Computed values

RbMnAs in P4/nmm; r²SCAN+rVV10; largest atomic moment: 4.10 μB; magnetisation: 0.00 T; lead of parallel spins over the best other order: -350 meV per magnetic atom [lab value: ordered moment 4.05 μB (for Mn, at 10.6 K, by neutron diffraction)]
Na$_2$La$_2$Hg$_3$ in I4/mmm; r²SCAN+rVV10; shear modulus: 14 GPa; Young's modulus: 36 GPa
Mg2MnO4 in P4122, element: O, face: (0 0 1); r²SCAN; energy of a vacancy of O in a face: 2.79 eV
double perovskite IrZnSr2O6 in P21/c; r²SCAN; energy of formation: -2.01 eV per atom
ZrNb$_6$Al$_5$ in P6/mmm; r²SCAN; density: 6.23 g/cm³; energy above competing phases: 187 meV/atom; cohesive energy: 5.41 eV/atom; states at Fermi level: 0.48 per eV per atom
CuHgSeBr in Pmma, hydrogen interstitial; the study of a defect in HSE06 (with r²SCAN's lattice and size correction); defect's donor level by HSE06, below the conduction-band bottom: 0.72 eV; defect's acceptor level by HSE06, above the valence-band top: 1.08 eV; defect's deepest level by HSE06, from the nearer band edge: 0.72 eV; formation energy of interstitial H⁺ at the valence-band top, from H2 gas, by HSE06: 0.78 eV
IrPdAs4 in P21/c; r²SCAN+rVV10; density: 9.29 g/cm³; energy above competing phases: 53 meV/atom; cohesive energy: 4.45 eV/atom; states at Fermi level: 0.39 per eV per atom
Ba$_3$SiO$_5$ (tribarium silicate) in I4/mcm; r²SCAN; net moment: 0.00 μB per atom
MnReO$_5$ in I-4; r²SCAN; largest atomic moment: 3.07 μB; magnetisation: 0.00 T; lead of parallel spins over the best other order: -28.8 meV per magnetic atom
ZnAlMoO$_4$ in R3m; DD-r²SCANH with spin-orbit coupling; excess of the least direct gap over the band gap by DD-r2SCANH: 0.03 eV
LiN$_3$O$_4$·2H$_2$O in C2/c; r²SCAN+rVV10; density: 1.92 g/cm³; energy above competing phases: 154 meV/atom; cohesive energy: 3.76 eV/atom
Ba$_2$N (dibarium nitride) in R3m; r²SCAN+rVV10; barrier to sliding: 0.11 meV/Å²; barrier to sliding, at the harder gap if there are two: 0.11 meV/Å²
La2O2Se in P-3m1; r²SCAN; bulk modulus: 97 GPa
WZnAl2 in I4/mmm; r²SCAN; bulk modulus: 165 GPa
HeY2Si2O7 in C2; r²SCAN; density: 3.99 g/cm³; cohesive energy: 6.27 eV/atom
cubic strontium manganite; r²SCAN+U; shear modulus: 129 GPa; Young's modulus: 314 GPa